Computed values

defect chalcopyrite ZnIn2Te4 / GLLB-SC / calculated smallest direct gap: 1.503 eV [observed: smallest direct gap 1.87 eV (reflectivity)]
ordered AlP0.75As0.25 (I-42m, No. 121), -1% isotropic strain within the (001) plane / GGA-PBEsol / static permittivity: 10.7
fcc Ca (Fm-3m) / SCAN / volume: 42.8 Å³ per atom [observed: volume 43.63 Å³/atom (299 K, diffraction)]
La2FeAlO6 (C2/m, No. 12) / GGA-PBEsol / energy of formation: -2.94 eV per atom
ordered TiSi0.5Ge0.5 (Pmmm, No. 47), +1.2% isotropic strain within the (100) plane / GGA-PBE / longest distance from Si to its first shell of neighbours: 2.957 Å / strain normal to the (100) plane: -1.043 %
ordered Hf0.75Zr0.25O2 (P-42m, No. 111), +1% isotropic strain within the (001) plane / PET-MAD-S 1.6 (machine-learned potential) / energy relative to the unstrained cell: 4.093 meV/atom / mean in-plane stress, positive in tension: 5.795 GPa
CuCrS2 (R-3m, No. 166) / TPSS / net moment: 0.00 μB per atom
SnCuO2 (P4mm, No. 99) / MACE-MPA-0 (machine-learned potential) (remark: doubtful: it includes the strain energy of another functional's geometry) / energy of formation: -0.95 eV per atom
scheelite ThGeO4, +1.5% isotropic strain within the (001) plane / DFT-LDA / mean electron mass: 0.55 electron masses
hexagonal BN, -2% [1-100] uniaxial strain / revPBE / calculated smallest direct gap: 3.676 eV [observed: BN (hexagonal layered, P63/mmc): smallest direct gap 6.36 eV (film, 300 K, photocurrent excitation spectroscopy)]
SnSi2O6 (C222, No. 21), under 4 GPa pressure / GGA-PBE / lattice constant a: 5.228 Å / lattice constant b: 9.296 Å / density: 3.152 g/cm³ / mean distance to the nearest neighbour: 1.657 Å
In3As2P (P3m1, No. 156) / GFN1-xTB (tight binding) / volume: 27.5 Å³ per atom
MgSiSb2 (P4/mmm) / rev-vdW-DF2 (remark: doubtful) / mean Fermi velocity: 8.562 10⁵ m/s
La3Ge2N3O4 (I-4m2, No. 119) / GGA-PBE / hole mass (harmonic mean over directions): 1.105 m_e
InAl2Sb2As (P3m1) / PET-OMat-S (machine-learned potential) / bulk modulus: 48 GPa
ordered Sc0.5In0.5N (P-3m1, No. 164) / PET-MAD-S 1.6 (machine-learned potential) / elastic constant C44: 110.3 GPa / Poisson's ratio (Hill average): 0.233 / longitudinal speed of sound in a polycrystal: 7.461 km/s / transverse speed of sound in a polycrystal: 4.401 km/s / elastic Debye temperature: 635.8 K